Simulation summary

Q: What does HSE06+BSE give for CuCNO [P6₃mc, #186]?
A: The binding energy of the lowest zero-momentum exciton is 0.628 eV, the reflectance at 589 nm is 12.42 % and the index of refraction n for 589 nm light is 2.088.

Q: What does PET-MAD-S 1.6 (machine-learned potential) give for Ag5Si [Amm2]?
A: The volume is 16.9 Å³/atom.

Task: estimate the PET-OMat-S (machine-learned potential) result for ZrTiZnGa [I-4m2] (remark: without LO-TO splitting).
Answer: top zone-centre optical mode 237 cm⁻¹

Q: What does SCAN0 give for yttrium zirconium oxide (Y₂Zr₂O₇) [C2/m, #12]?
A: The calculated lowest direct band-gap energy E_dir is 6.974 eV.

Q: What does r2SCAN-L give for tin telluride (SnTe) [P6₃/mmc, #194]?
A: The density of states within about 0.2 eV of the Fermi energy is 0.141 states/eV per atom.

Q: What does DFT-PBEsol give for Cd₅S₂Se₂Te [P1, #1] (Cm configuration, 58% heteroatomic pairs)?
A: The volume is 22.2 Å³/atom.

Q: What does r2SCAN+rVV10 give for C₁₅H₁₀O₂ [P1̄, #2] (P = 4.5 GPa)?
A: The calculated energy band gap is 1.57 eV.

Q: What does hybrid DFT (HSE06) give for the Cr-Pt-Cd compound CrPt₂Cd [P4/mmm, #123] (remark: doubtful: the run may have ended in a false, metastable or unconverged electronic or spin state)?
A: The density of states within about 0.4 eV of the Fermi energy is 0.498 states/eV per atom and the maximum atom-resolved spin moment is 3.313 Bohr magnetons.

Task: estimate the mBJ result for SnSi2O6 [C222] (-1.2% biaxial strain in the (001) plane).
Answer: hole eff. mass (directional harmonic avg.) 2.442 m0

Q: What does rev-vdW-DF2 give for SnSi₃O₆ [R3, #146] (R3 configuration, 54% heteroatomic pairs)?
A: The volume is 12.2 Å³/atom.

Task: estimate the DFT-PBEsol result for niobium chromium molybdenum boride (Nb₄CrMoB₄) [P4/m, #83].
Answer: density 8.058 g/cm³, mean NN distance 2.185 angstrom, unit-cell parameter a 5.985 angstrom, c-axis lattice parameter 3.238 angstrom and average Mo-site bond length (12 nearest neighbors) 2.647 angstrom

Q: What does BEEF-vdW give for Mo3Rh [Pm-3n] (+0.75% biaxial strain in the (110) plane)?
A: The density of states within about 0.2 eV of the Fermi energy is 1.370 states/eV per atom, the ΔE vs. the undeformed cell is 1.858 meV/atom and the mean biaxial stress (tension positive) is 2.755 GPa.

Task: estimate the DFT-PBEsol result for Ga5P2AsSb2 [I-4m2].
Answer: elastic stiffness constant C33 103.2 GPa, elastic stiffness constant C44 47.76 GPa, polycrystalline Poisson's ratio ν (Hill average) 0.251, empirical-model Hv 5.967 GPa, polycrystalline P-wave velocity 4.829 km s⁻¹ and speed of sound (shear waves, polycrystal) 2.786 km s⁻¹

Q: What does DFT-PBEsol give for LaMnRuP2 [F222]?
A: The volume is 16.2 Å³/atom.

Task: estimate the LMBJ result for strontium lutetium bismuth oxide (Sr₂LuBiO₆) [C2/m, #12].
Answer: calculated lowest direct band-gap energy E_dir 3.610 eV

Q: What does HSE06+D3 give for CO₂ [Pa3̄, #205] (P = 0.5 GPa)?
A: The calculated lowest direct band-gap energy E_dir is 8.628 eV.

Q: What does SevenNet-l3i5 (machine-learned potential) give for zirconium titanium platinum silicide (ZrTiPt₂Si₂) [P4̄m2, #115]?
A: The K_0 is 150 GPa.

Q: What does HISS give for copper manganese selenide (CuMn₂Se₄) [C2/m, #12]?
A: The density of states within about 0.2 eV of the Fermi energy is 0.277 states/eV per atom, the spin polarisation near the Fermi level is 99.97 % and the maximum atom-resolved spin moment is 4.373 Bohr magnetons.

Task: estimate the DFT-PBEsol result for Sc₇Ge₂Te₂ [Imm2, #44].
Answer: ΔH_f -0.87 eV per atom

Task: estimate the hybrid DFT (HSE06) result for FeSbSe [P2₁/c, #14].
Answer: volume 17.6 Å³/atom

Q: What does hybrid DFT (HSE06) give for the In-Pd-Sn-Bi compound InPd₂SnBi [C2/m, #12]?
A: The density of states within about 0.2 eV of the Fermi energy is 0.334 states/eV per atom.

Q: What does hybrid DFT (HSE06) give for Si₅Ge₄Sn [Imm2, #44] (P = 2 GPa)?
A: The largest Ge–ligand distance in the first coordination shell is 2.559 angstrom and the ΔV/V is -2.329 %.

Task: estimate the rVV10 result for C2Cl4N3P [Cmcm].
Answer: volume 19.0 Å³/atom

Q: What does DFT (r2SCAN) give for the Hf-Ti-In compound Hf₂Ti₂In [Pmmm, #47] (+2% equibiaxial strain in (001), other strain components zero) (remark: doubtful)?
A: The ΔE vs. the undeformed cell is 11.28 meV/atom.

Q: What does LAK give for zinc cadmium telluride (Zn₂CdTe₃) [Cmc2₁, #36] (remark: doubtful: it includes the strain energy of another functional's geometry)?
A: The ΔH_f is -0.59 eV per atom.

Task: estimate the vdW-DF-C09 result for LiTaRhTl [F-43m].
Answer: ΔH_f -0.08 eV per atom

Task: estimate the r2SCANh result for alpha-SnSe [Pnma, #62] (+2.25% [100]/[001] shear strain).
Answer: calculated lowest direct band-gap energy E_dir 1.550 eV
In experiments on unstrained SnSe (orthorhombic (GeS-type, Pnma)), the smallest direct gap is 1.07 eV (single crystal, 20 K, photoreflectance).

Task: estimate the hybrid DFT (HSE06) result for magnesium cadmium zinc sulfide (MgCd₃Zn₂S₆) [Cm, #8].
Answer: ΔH_f -0.93 eV per atom

Task: estimate the DFT-PBEsol result for SrRuO3 [P63mc] (at 15 GPa).
Answer: density of states within about 0.2 eV of the Fermi energy 0.663 states/eV per atom

Task: estimate the PET-MAD-S 1.6 (machine-learned potential) result for TiPtIn [P63/mmc].
Answer: K_0 145 GPa

Task: estimate the DFT (r2SCAN) result for Pb4CdS3Se2 [R3m] (-0.75% biaxial strain in the (11-20) plane).
Answer: volume 26.2 Å³/atom

Task: estimate the DFT (LDA) result for C2H4N2Te2 [P21/c].
Answer: conduction-band effective mass 1.05 m0